## lithium copper oxide (LiCuO₂) (space group No. 2)
r²SCAN+U results
K0: 88 GPa

## GeSi₁₁C₁₂ (space group No. 156), (112̄0) face
band alignment in G0W0 (on r²SCAN's bands) results
ionization energy (G0W0): 7.09 eV
G0W0 electron affinity: 4.48 eV
G0W0 driving force for photocatalytic hydrogen evolution at pH 7: -0.45 eV
OER overpotential χ(O₂) supplied by the G₀W₀ valence band edge at pH 7: 1.83 eV
lower of the G0W0 driving forces for HER and OER on the most stable facet at pH 7: -0.45 eV

## manganese titanium nitride (MnTiN₂) (space group No. 33)
r²SCAN results
largest site-resolved magnetic moment: 3.72 μ_B
magnetisation μ0M: 0.00 T
magnetic energy difference ΔE = E_other − EFM (lowest-energy other order): -197.1 meV per magnetic atom

## silver cadmium aluminum sulfide (AgCd₂AlS₄) (space group No. 121)
r²SCAN results
K0: 64 GPa

## lithium cadmium selenide (Li₂CdSe₂) (space group No. 137), start: r²SCAN
GW (G₀W₀@r²SCAN) results
calculated band gap: 3.08 eV

## magnesium cadmium zinc selenide (MgCdZn₂Se₄) (space group No. 82)
HSE06 results
calculated minimum direct band gap: 2.47 eV
calculated band gap including spin-orbit coupling: 2.33 eV

## vacancy-ordered double perovskite K₂TiCl₆
r²SCAN+rVV10 results
mean atomic volume: 25.2 Å3/atom
lab value: volume 26.08 Å³/atom (diffraction)

## LiP₃H₂ (space group No. 7)
r²SCAN results
mean atomic volume: 17.2 Å3/atom

## Cu₃TaSe₂S₂ (space group No. 216), (100) face
r²SCAN results
γ_surf: 0.46 J m⁻²

## Sr₃Te₂Br₂ (space group No. 166)
r²SCAN+rVV10 results
mean atomic volume: 35.8 Å3/atom

## SrLu2S4 (space group Pnma)
r²SCAN+rVV10 results
D_calc: 5.80 g/cm^3
E_hull (compound itself excluded from the hull): -59 meV atom⁻¹
cohesive energy: 5.79 eV per atom
lab value: density 5.84 g/cm³ (CaFe2O4 type, X-ray density)

## Zn₄TeO₇ (space group No. 216), (110) face
r²SCAN results
γ_surf: 0.83 J m⁻²

## K3MoF6 (space group Ia-3)
r²SCAN results
remark: the magnetic order is undecided
magnetization M: 0.30 μB per atom

## barium zirconium titanium nitride (Ba₃ZrTi₂N₆) (space group No. 59), (001) face
r²SCAN results
remark: on (001), C next to Ba, H to N
DFT-r2SCAN energy of side-by-side CH₄ dissociation products: -0.01 eV

## mercury cadmium zinc telluride (HgCd₂ZnTe₄) (space group No. 115)
r²SCAN+rVV10 results
calculated minimum direct band gap: 0.76 eV

## SrO2·8H2O (space group P2/c), (100) surface
r²SCAN results
remark: may be polar
γ_surf: 0.34 J m⁻²

## AlPaBr₆Cl₂ (space group No. 1)
r²SCAN results
magnetization M: 0.00 μB per atom

## Sc2Co3Ga (space group R-3m), interstitial H
r²SCAN results
binding energy of a single interstitial H atom: 0.13 eV
partial atomic volume of a single added H atom: 1.9 Å³
net cell magnetic moment change ΔM for one added H atom: -0.27 μ_B
net moment loss −ΔM on addition of one H atom: 0.27 μ_B

## Cr4GaB4 (space group Pmmm)
r²SCAN results
largest site-resolved magnetic moment: 3.24 μ_B
magnetisation μ0M: 0.00 T
modulus of the electron spin polarization P(EF): 0.00 %
magnetic energy difference ΔE = E_other − EFM (lowest-energy other order): -39 meV per magnetic atom

## Sc₂GeN (space group No. 194)
r²SCAN results
ΔHf: -1.44 eV per atom

## hafnium tantalum nitride (HfTa₂N) (space group No. 129), neutral vacant nitrogen site (Va_N)
r²SCAN results
vacancy-induced change in total magnetic moment: 0.00 μ_B

## intermetallic Co₈Ga (space group No. 139)
r²SCAN results
K0: 197 GPa

## Mg5InAl9Te20 (space group P1)
r²SCAN+rVV10 results
mean atomic volume: 32.4 Å3/atom

## InGaSe3 (space group P31c), (10-10) surface
r²SCAN+rVV10 results
remark: perhaps lowered by a distortion
γ_surf: 0.52 J m⁻²